{"formula": "MgCl2", "sg": "R-3m", "xc": "HSE06+D3", "theoretical direct band gap [eV]": 7.06, "D_calc [g/cc]": 2.45, "lab value": "band gap 7.5 eV (estimated from Cl K X-ray emission and absorption spectra), density 2.333 g/cm³ (chloromagnesite, X-ray)"}
{"formula": "MnOBr", "sg": "Pmmn, No. 59", "xc": "r2SCAN+rVV10", "net magnetic moment μ [μB/atom]": 1.33}
{"formula": "YFeCoGe₂", "sg": "I-4m2, No. 119", "xc": "r2SCAN", "net magnetic moment μ [μB/atom]": 0.00}
{"formula": "RbKZrO₃", "sg": "C2/c, No. 15", "xc": "r2SCAN+rVV10", "volume [Å³ per atom]": 19.0}
{"formula": "PbAs₂O₆", "sg": "P-31m, No. 162", "xc": "HSE06+D3", "net magnetic moment μ [μB/atom]": 0.00}
{"formula": "CmAl₄", "sg": "Imma, No. 74", "case": "Hᵢ defect", "xc": "r2SCAN", "binding energy (BE) of one additional H atom [eV]": -0.29, "lattice volume expansion due to a single hydrogen interstitial [Å³]": 3.0, "change in total cell magnetisation on addition of one hydrogen atom [μ_B]": 0.07}
{"formula": "Si: silicon with 3 Si added, in charge state +2, structure 70ca5a", "xc": "Our DFT code (PBEsol)", "E − E_initial [eV]": -0.52}
{"formula": "Al2O3: α-Al2O3 with 1 O and 1 H added, in charge state −1, structure 8867c4", "xc": "Our DFT code (PBEsol)", "E − E_initial [eV]": -0.68}
{"formula": "GaO(OH) (gallium oxyhydroxide)", "sg": "P2₁2₁2₁, No. 19", "xc": "r2SCAN", "D_calc [g/cc]": 5.45, "signed distance to the hull of all other phases (positive above) [meV/atom]": 20, "cohesive energy of the solid [eV per atom]": 4.42, "lab value": "GaO(OH) (orthorhombic, Pnma): density 5.2 g/cm³"}
{"formula": "Th4Rh6Pd7", "sg": "Im-3m", "xc": "r2SCAN", "enthalpy of formation [eV per atom]": -0.76}
{"formula": "HgSO4", "sg": "Pmn21", "xc": "G0W0 with spin-orbit coupling", "theoretical Eg [eV]": 3.88, "lab value": "band gap 4.13 eV (298 K, UV-Vis-NIR transmittance)"}
{"formula": "Zn₂NBr", "sg": "Pna2₁, No. 33", "case": "(110) slab", "xc": "r2SCAN+rVV10", "surface energy per unit area [J m-2]": 0.83}
{"formula": "KAuS", "sg": "Cmcm, No. 63", "case": "(100) slab", "xc": "r2SCAN+rVV10", "ionization potential [eV]": 4.58}
{"formula": "LiPtAl₂", "sg": "Fm-3m, No. 225", "xc": "r2SCAN+rVV10", "enthalpy of formation [eV per atom]": -0.86}
{"formula": "Na3BaAcO4", "sg": "P1", "xc": "r2SCAN", "enthalpy of formation [eV per atom]": -2.27}
{"formula": "⅔ Cl + ⅓ CN on Si(111)", "xc": "PBEsol", "ΔE of the grafting reaction [eV per site]": -0.415}
{"formula": "AlHF₂", "sg": "C2, No. 5", "xc": "r2SCAN+rVV10", "volume [Å³ per atom]": 9.9}
{"formula": "NaLiF₂", "sg": "R-3m, No. 166", "xc": "TASK", "theoretical min. direct gap minus Eg (TASK mGGA) [eV]": 0.00}
{"formula": "Dy₄Te₃S₄", "sg": "C2/m, No. 12", "xc": "r2SCAN", "volume [Å³ per atom]": 27.7}
{"formula": "CsPaO3", "sg": "Pm-3m", "xc": "r2SCAN", "volume [Å³ per atom]": 17.4}
{"formula": "4H-SiC grown at T = 2100 °C with anion share 0.8 and doped with Al to 10^20.4 cm^-3", "xc": "VASP (PBEsol with hybrid band edges)", "log10 of the free hole concentration p in cm⁻³": 17.90, "decimal logarithm of the solubility in atoms per cubic centimetre": 20.21, "supersaturation of the dopant [eV]": 0.148}
{"formula": "NdPt₂H₂", "sg": "P6/mmm, No. 191", "case": "(11-20) slab", "xc": "r2SCAN", "work function φ [eV]": 4.00}
{"formula": "CsNaWO₄", "sg": "I-4, No. 82", "xc": "HSE06", "theoretical Eg [eV]": 6.29}
{"formula": "Au on the Pd(100) seed (+2% strain, 0.2 ML/s deposition at 365 K)", "xc": "PBE", "intralayer diffusion barrier [eV]": 0.633, "activation barrier for downward interlayer transport [eV]": 0.529}